Simulation summary

In experiments on unstrained LuH2 (cubic fluorite, Fm-3m), the band gap is 0 eV (metallic, no gap). We ran GGA-PBEsol on fluorite-type LuH$_2$ (space group Fm$\bar{3}$m) ((110) in-plane biaxial strain of +0.75%) and found that its computed band-gap energy is 0.00 eV. When MnTe (space group P6$_3$/mmc) ((0001) in-plane biaxial strain of -1%) is calculated with GGA-PBEsol, the magnetic moment per atom is 0.00 μ_B/atom. We ran r2SCAN meta-GGA on anti-K2NiF4-type Ca$_4$As$_2$O and found that its computed E$_g$^dir is 1.822 eV. When a sheet of WTe2 is calculated with RPBE, the lowest optical-branch frequency at the BZ center (negative for an imaginary mode) is 116.6 cm⁻¹. Measurements on unstrained ZnGeN2 (orthorhombic, Pna21) find a band gap of 3.3 eV (direct). When ZnGeN$_2$ (space group P$\bar{6}$m2) (lattice parameters set to ZnSiN$_2$ values) is calculated with PBEsol+D3+SOC, the computed band-gap energy is 0.00 eV. Experimentally, unstrained BN (hexagonal B12, P63/mmc) has a = 2.52, c = 6.7 Å. Experimentally, unstrained BN (hexagonal, P63/mmc) has a density of 2.2 g/cm³. We ran rev-vdW-DF2 on h-BN (space group P63/mmc) (+3% biaxial strain in the (0001) plane) and found that its lattice parameter a is 2.585 angstrom, its cell length c is 6.578 angstrom, its density is 2.165 g cm⁻³, its average distance from each atom to its closest neighbor is 1.493 angstrom, its distance from nitrogen to the closest atom in its first coordination shell is 1.493 angstrom and its maximum distance from N to its first-shell neighbors is 1.493 angstrom. We ran GGA-PBE on HfNbO4 (space group P21/c) and found that its density is 7.500 g cm⁻³, its average distance from each atom to its closest neighbor is 2.058 angstrom, its lattice parameter a is 5.766 angstrom, its cell length b is 4.847 angstrom, its cell length c is 5.821 angstrom and its interaxial angle β in the conventional cell is 114.1 °. When SiO2 (space group P6522) (-0.75% uniaxial strain along [0001]) is calculated with BKS (force field), the strain energy is 0.292 meV atom⁻¹ and the uniaxial normal stress (compression negative) is -0.632 GPa. When Fe$_3$Co$_5$B$_4$ (space group Amm2) (+3% [010] uniaxial strain) is calculated with GGA-PBE, the computed band-gap energy is 0.00 eV. When Li$_2$TaVO$_6$ (space group P4/m) is calculated with GGA-PBE, the volume per atom is 10.7 Å3/atom. We ran rVV10 on a free-standing 2D crystal of GeSb$_2$Se$_2$Te$_2$ and found that its ΔH$_f$ is -0.09 eV per atom. We ran PBE+D3(BJ) on CuBr-IV (space group P4/nmm) (remark: doubtful) and found that its cell length c is 5.811 angstrom. When Pb2SnTiO6 (space group P4mm) is calculated with PBE+rVV10L (remark: doubtful: it includes the strain energy of another functional's geometry), the ΔH$_f$ is -1.97 eV per atom. We ran MS2 on Sn3GeO8 (space group C2/m) (-4.5% uniaxial strain along [100]) and found that its computed E$_g$^dir is 1.114 eV. We ran PET-OMAD-S (machine-learned potential) on rutile GeO2 (space group P42/mnm) (-3.6% uniaxial strain along [001], other dimensions held) and found that its strain energy is 21.79 meV atom⁻¹ and its uniaxial normal stress (compression negative) is -21.30 GPa. We ran GGA-PBEsol on ScGaAl$_2$N$_4$ (space group Cm) and found that its volume per atom is 11.7 Å3/atom. In the lab, BiSBr (Pnma) shows a smallest direct gap of 2.03 eV (film, photothermal deflection spectroscopy). We ran HSE06 hybrid DFT on demicheleite-(Br) (BiSBr) (space group Pnma) and found that its computed E$_g$^dir is 2.783 eV. When Ta$_2$Si$_4$C$_5$ (space group R$\bar{3}$m) is calculated with rev-vdW-DF2, the near-Fermi-level density of states (DOS, window half-width ≈ 0.4 eV) is 0.181 states/eV per atom. When Au$_3$CdSn (space group P3m1) (applied [11$\bar{2}$0]–[0001] shear of +3.6%) is calculated with DFT-LDA, the near-Fermi-level density of states (DOS, window half-width ≈ 0.2 eV) is 0.263 states/eV per atom, the strain energy is 2.660 meV atom⁻¹ and the shearing stress (τ) is 1.163 GPa. When Rh$_2$CuAl$_5$ (space group Pm) is calculated with GGA-PBEsol, the mean Rh-site bond distance (CN = 13) is 2.747 angstrom. We ran HSEsol on a free-standing 2D crystal of InAlO$_3$ (lattice parameters set to GaAlO$_3$ values) and found that its computed E$_g$^dir is 2.759 eV. Experimentally, NiAl (Pm-3m) has a bulk modulus of 166 GPa. When B2 NiAl (space group Pm$\bar{3}$m) is calculated with EAM (force field), the B$_0$ is 100 GPa. We ran GGA-PBE on HfZr$_2$GeO$_8$ (space group Pmm2) and found that its ΔH$_f$ is -2.81 eV per atom. When Ce$_3$ZrO$_8$ (space group P4/mmm) is calculated with SevenNet-l3i5 (machine-learned potential), the lowest optical-branch frequency at the BZ center (negative for an imaginary mode) is 50.12 cm⁻¹.